DFT results

compound; space group; system; measured; functional; remark; result
Ba3FeSb2O6; P-3m1; -; -; PBEsol+SOC; -; calculated Eg 0.00 eV
TiAlO3; R-3; +1% biaxial strain in the (0001) plane; -; mBEEF; -; "electronic DOS in a window of about ±0.2 eV centered on the Fermi energy 0.403 states/eV per atom; spin polarization around the Fermi energy 100 %; largest single-site spin moment (m_max) 0.920 μ_B"
NbWTa2Te8; Pmm2; on the lattice of NbWRe2Te8; -; rev-vdW-DF2; -; electronic DOS in a window of about ±0.4 eV centered on the Fermi energy 0.692 states/eV per atom
Cu2Se3; Cmcm; -; -; r²SCAN+rVV10; -; average volume per atom 21.3 Å3/atom
In2YAl2N5; I-4m2; -; -; DFT (r2SCAN); -; "mass per unit volume 5.324 g/cc; average distance from each atom to its closest neighbor 2.033 Å; length of lattice vector a 3.389 Å; length of lattice vector c 24.04 Å; average of the 4 shortest interatomic distances from the Y site 2.225 Å"
Fe4CoIn2; R-3m; +1.5% uniaxial strain along [0001]; -; DFT (PBEsol); -; average transverse strain -0.404 %
Nb3CrAl2Ge2; P3m1; -; -; DFT (r2SCAN); "not the ground state; doubtful; without LO-TO splitting"; highest-frequency Γ mode without LO–TO splitting 352 1/cm
Li3AgCl4; R3m; -; -; PET-MAD-S 1.6+D3(BJ) (machine-learned potential); -; average volume per atom 21.4 Å3/atom
Zn4C; Pm-3m; -; -; hybrid DFT (HSE06); -; electronic DOS in a window of about ±0.2 eV centered on the Fermi energy 0.302 states/eV per atom
V6C3N; R3; -; -; SCAN; doubtful: it includes the strain energy of another functional's geometry; heat of formation -0.72 eV per atom
Sr2CoPd3Zn4; P-4m2; -; -; DFT (LDA); -; "electronic DOS in a window of about ±0.2 eV centered on the Fermi energy 0.528 states/eV per atom; spin polarization around the Fermi energy -23.95 %; largest single-site spin moment (m_max) 0.387 μ_B"
Co7Al; Fm-3m; -; -; PET-OMat-S (machine-learned potential); -; "longitudinal acoustic velocity (polycrystalline average) 5.518 km/s; isotropic aggregate VS 3.033 km/s; θD from elastic constants 451.7 K"
C2Cl4N3P; Cmcm; at 1.5 GPa; -; DFT (LDA); doubtful; CBM effective mass 2.42 m₀
Cu3HgTe4; P-43m; -; -; SevenNet-l3i5 (machine-learned potential); without LO-TO splitting; highest-frequency Γ mode without LO–TO splitting 143 1/cm
CuTePSe; R3m; -; -; PET-MAD-S 1.6 (machine-learned potential); -; lowest optical phonon frequency at Γ (imaginary shown as negative) -99.07 1/cm
ordered CdS0.2Te0.8; R-3m; -; -; DFT (PBEsol); -; average volume per atom 25.6 Å3/atom
NaBiTi2O6; C2/c; -; -; hybrid DFT (HSE06); -; B0 42 GPa
MnO; Cm; at 6 GPa; MnO (Fm-3m) at ambient pressure: band gap 3.6 eV; PBEsol+DMFT; -; calculated Eg 2.18 eV
TaC; F-43m; -; -; DFT (r2SCAN); -; "electronic DOS in a window of about ±0.2 eV centered on the Fermi energy 0.318 states/eV per atom; average Fermi velocity 7.666 10⁵ m/s"
CrTe2; C2/m; spins 120° spiral; -; DFT (PBEsol); -; "electronic DOS in a window of about ±0.4 eV centered on the Fermi energy 0.598 states/eV per atom; largest single-site spin moment (m_max) 2.588 μ_B"
Ce2NOCl; P3m1; P3m1 order with 100% unlike pairs; -; DFT (PBEsol); -; total magnetic moment per atom 0.40 Bohr magnetons per atom
PdNiInSn; P4mm; -2.4% uniaxial strain along [001]; -; DFT (r2SCAN); -; average transverse strain 0.991 %
C5As4; R3c; -; -; optB88-vdW; -; CBM effective mass 2.23 m₀
NbCrB2; Amm2; -; -; vdW-DF-cx; -; average volume per atom 9.8 Å3/atom
Cs2TaOBr5; I4mm; at 1.5 GPa; -; ωB97X; -; calculated minimum direct band gap 7.872 eV
Ba3GeTe4; P4/mmm; -; -; DFT (PBEsol); without LO-TO splitting; highest-frequency Γ mode without LO–TO splitting 147 1/cm
LaCu4In; Cmmm; -; -; DFT (r2SCAN); -; "mass per unit volume 8.063 g/cc; average distance from each atom to its closest neighbor 2.648 Å; length of lattice vector a 5.194 Å; lattice parameter b 9.452 Å; length of lattice vector c 4.262 Å; Cu-site bond distance averaged over the first neighbor shell 2.757 Å"
ZrGeO4; Cmmm; -; ZrGeO4 (I41/a): volume 10.41 Å³/atom (diffraction); rigid-ion Morse (force field); -; average volume per atom 11.1 Å3/atom
SrRu2Ga5; Immm; -; -; DFT (r2SCAN); -; "length of lattice vector a 3.980 Å; lattice parameter b 7.113 Å; length of lattice vector c 10.51 Å; mass per unit volume 7.126 g/cc; average distance from each atom to its closest neighbor 2.564 Å; minimum first-shell distance around Sr 3.343 Å"
C5FeO5; C2/c; -; -; HSE06+D3; -; calculated Eg 4.90 eV
WRu6Si5; Cmmm; -; -; DFT (PBEsol); -; lowest optical phonon frequency at Γ (imaginary shown as negative) 82.44 1/cm
CaNbS3; Pm-3m; -; -; DFT (r2SCAN); -; electronic DOS in a window of about ±0.2 eV centered on the Fermi energy 0.274 states/eV per atom